Q: What does LDA+SOC give for rhombohedral In4Ga4As4BiSb3 (space group R3m, rhombohedral)?
A: The calculated band gap is 0.00 eV.

In experiments on GaAlO3 (alloy, R-3c), the band gap is 6.45 eV (film, XPS energy-loss onset).
Task: estimate the PBE result for the (11-20) face of rhombohedral GaAlO3 (space group R-3, rhombohedral) (slab thickness = 7.4 Å).
Answer: calculated band gap 2.20 eV

Experiment gives BN (P-6m2) an optical gap of 6.15 eV (nanostructure, 1 layer, 4 K, deep-UV reflectance contrast).
Task: estimate the HSEsol result for a free-standing 2D crystal of hexagonal boron nitride (BN) (space group P-6m2, hexagonal) (1-layer slab).
Answer: calculated band gap 5.74 eV

Experiment gives bulk Nb2SC (P63/mmc) a band gap of 0 eV (a metal, no gap).
Task: estimate the r²SCAN result for the (11-20) face of Nb2SC MAX phase (space group P63/mmc, hexagonal) (slab thickness = 8.2 Å).
Answer: calculated band gap 0.00 eV

Task: estimate the HSE06@PBE result for CdZnO2 (space group Pmn21).
Answer: calculated band gap 1.56 eV

Q: What does PBEsol give for monoclinic AlGa2B3N6 (space group Cm, monoclinic)?
A: The calculated band gap is 2.87 eV.

When bulk ZrN (NaCl type, Fm-3m) is measured, the band gap is 0 eV (a metal, no gap).
Task: estimate the optB86b-vdW result for the (10-10) face of hexagonal zirconium nitride (ZrN) (space group P63/mmc, hexagonal) (slab thickness = 10.9 Å).
Answer: calculated band gap 0.00 eV

Task: estimate the rSCAN result for the (100) surface of BSbO4 (space group I-4) (4.8 Å film).
Answer: calculated band gap 3.88 eV

As measured, In0.5Ga0.5N (alloy, wurtzite, P63mc) has a band gap of 1.75 eV (film, 295 K, optical absorption).
Q: What does PBEsol give for the (11-20) face of trigonal InGaN2 (space group P3m1, trigonal) (slab thickness = 10.1 Å)?
A: The calculated band gap is 0.74 eV.

Q: What does HSE06@PBE give for the (100) face of orthorhombic LiC (space group Immm, orthorhombic) (slab thickness = 7.3 Å)?
A: The calculated band gap is 4.83 eV.

Task: estimate the r²SCAN result for the (100) face of tetragonal IrPd2NiGe2 (space group P4/nmm, tetragonal) (slab thickness = 5.6 Å).
Answer: calculated band gap 0.00 eV

Experimentally, AlAs (F-43m) has a band gap of 2.13 eV (indirect).
Q: What does r²SCAN give for zincblende aluminum arsenide?
A: The calculated band gap is 1.81 eV.

Q: What does PBE give for the (100) surface of PtNiGe2 (space group Pmn21) (7.3 Å film)?
A: The calculated band gap is 0.00 eV.

Task: estimate the PBE0+D3(BJ)-ATM result for VHf2NbO8 (space group I-4).
Answer: calculated band gap 3.42 eV

Q: What does PBEsol give for triclinic Ga3InP3As (space group P1, triclinic)?
A: The calculated band gap is 0.91 eV.

Experimentally, bulk Zr2Ir (I4/mcm) has a band gap of 0 eV (a metal, no gap).
Task: estimate the r²SCAN result for the (101) face of tetragonal Zr2Ir (space group I4/mcm, tetragonal) (slab thickness = 6.4 Å).
Answer: calculated band gap 0.00 eV

Q: What does HSE06@PBE give for the (11-20) face of trigonal Ga2AlSb3 (space group P3m1, trigonal) (slab thickness = 4.4 Å)?
A: The calculated band gap is 1.65 eV.

Task: estimate the r²SCAN+rVV10 result for monoclinic aluminium chloride (AlCl3) (space group C2/m, monoclinic).
Answer: calculated band gap 5.83 eV

Q: What does PBEsol give for trigonal Hf2NbZr3C3N3 (space group P31m, trigonal)?
A: The calculated band gap is 0.00 eV.

Q: What does PBEsol give for the (010) face of orthorhombic PdNiSi2 (space group Pmmn, orthorhombic) (slab thickness = 4.9 Å)?
A: The calculated band gap is 0.00 eV.

Task: estimate the PBE result for the (100) surface of CoAuGe2 (space group Pmn21) (3.6 Å film).
Answer: calculated band gap 0.00 eV

Task: estimate the PBE+D3(BJ) result for a sheet of HfVSe4 (space group C2/m) (1 layer).
Answer: calculated band gap 0.00 eV

When Na3Bi (bilayer (two triple layers), (001) oriented, P63/mmc) is measured, the band gap is 0.41 eV (few layers, film, 2 layers, 5 K, scanning tunnelling spectroscopy).
Q: What does WC give for the (0001) face of hexagonal sodium bismuthide (space group P63/mmc, hexagonal) (slab thickness = 14.4 Å) (remark: doubtful: the gap is so narrow that the bands may be crossed or inverted)?
A: The calculated band gap is 0.10 eV.

Q: What does PBEsol+D3 give for a free-standing 2D crystal of monoclinic In2TeSe (space group Cm, monoclinic) (1-layer slab)?
A: The calculated band gap is 1.51 eV.